Computed values

r2SCAN meta-GGA gives SnGe3O8 (space group P-421m) a bulk modulus of 236 GPa. DFT (PBEsol) predicts that Co3Ge (space group P-6m2) has a bulk modulus of 192 GPa. r²SCAN+U gives Mn2Ti3SnO12 (space group Cmmm) a bulk modulus of 232 GPa. r²SCAN+rVV10 gives Co3CuGa4 (space group R3) a bulk modulus of 157 GPa. r2SCAN meta-GGA gives Cs3KLi2(PO4)2 (space group P21/m) a bulk modulus of 30 GPa. r2SCAN meta-GGA gives CuAlSi2N4 (space group Pc) a bulk modulus of 229 GPa. r2SCAN meta-GGA predicts that Ti6TaPd9 (space group Fmmm) has a bulk modulus of 170 GPa. r²SCAN+rVV10 predicts that GaNbSi22O48 (space group C2) has a bulk modulus of 39 GPa. r2SCAN meta-GGA predicts that Ti6C5Sb (space group R3m) has a bulk modulus of 206 GPa. r2SCAN meta-GGA predicts that Co4IrPt4 (space group C2/m) has a bulk modulus of 234 GPa. r2SCAN meta-GGA gives Zr8O2N7 (space group R-3m) a bulk modulus of 161 GPa. r2SCAN meta-GGA predicts that LaGdUO6 (space group C2/m) has a bulk modulus of 165 GPa. r2SCAN meta-GGA predicts that La6Zn2O6Te2Se3 (space group Imm2) has a bulk modulus of 71 GPa. r²SCAN+rVV10 predicts that Sr2GeSi (space group Amm2) has a bulk modulus of 46 GPa. r²SCAN+U predicts that brannerite-type manganese(II) metavanadate has a bulk modulus of 79 GPa. r2SCAN meta-GGA predicts that WSi2O7 (space group P42212) has a bulk modulus of 81 GPa. r²SCAN+D4 gives Bi2O3 (space group P-1) a bulk modulus of 46 GPa. Experimentally, Bi2O3 (alpha, monoclinic, P21/c) has a bulk modulus of 85.4 GPa (powder, 300 K, high-pressure synchrotron XRD). r2SCAN meta-GGA gives Li18Zr9AsN17 (space group P3m1) a bulk modulus of 122 GPa. r²SCAN+U predicts that CuAl3O6 (space group R3) has a bulk modulus of 240 GPa. r2SCAN meta-GGA predicts that NbCoAl (space group Pnma) has a bulk modulus of 175 GPa. r2SCAN meta-GGA predicts that Hf3O3N2 (space group Cmc21) has a bulk modulus of 204 GPa. r2SCAN meta-GGA gives ramsdellite titanium(IV) oxide a bulk modulus of 89 GPa. As measured, it has a bulk modulus of 309 GPa (quasi-hydrostatic compression in a laser-heated diamond anvil cell). r²SCAN+rVV10 predicts that La3Pd3Bi4 (space group I-43d) has a bulk modulus of 76 GPa. r2SCAN meta-GGA gives Zn7Al22O40 (space group C2) a bulk modulus of 201 GPa.